Simulation summary

HSE06 run on KBiO₃ (#221), on the lattice of KNbO3 finished: calculated bandgap = 0.00 eV; vs observed: unstrained KBiO3 (phase not stated): band gap 2.04 eV
PBE run on Ba₃BPO₃ (#194), +2% biaxial strain in the (0001) plane finished: calculated bandgap = 1.52 eV
SCAN run on MnPtSb (P-43m) finished: calculated bandgap = 0.00 eV
r2SCAN run on AlW (#156) finished: calculated bandgap = 0.00 eV
PBE run on W₅N₆ (#193), on the lattice of Nb5N6 finished: calculated bandgap = 0.00 eV
GW (G₀W₀@PBE) run on WMo₃S₈ (#25), +3% biaxial strain in the (010) plane finished: calculated bandgap = 0.92 eV
GW (G₀W₀@LDA) run on AgCuS (#63) (remark: doubtful: the step to a band edge, which was taken from another method's bands, may not hold here) finished: calculated bandgap = 0.53 eV; vs observed: AgCuS (room-temperature orthorhombic (beta), Cmc21): band gap 0.9 eV (optical diffuse reflectance)
PBE run on ScInGaAlO₆ (#146), +1.5% biaxial strain in the (0001) plane finished: calculated bandgap = 2.98 eV
HSEsol run on TiSi₂C₃ (#119) finished: calculated bandgap = 1.58 eV
PBE run on cubic SrSnO₃ finished: calculated bandgap = 0.73 eV; vs observed: SrSnO3 (Pnma): band gap 3.93 eV
HSEsol run on Ga3PSb2 (Imm2), on the lattice of Ga3PAs2 finished: calculated bandgap = 0.81 eV
PBE run on GaAl₂PAs₂ (#44) finished: calculated bandgap = 1.48 eV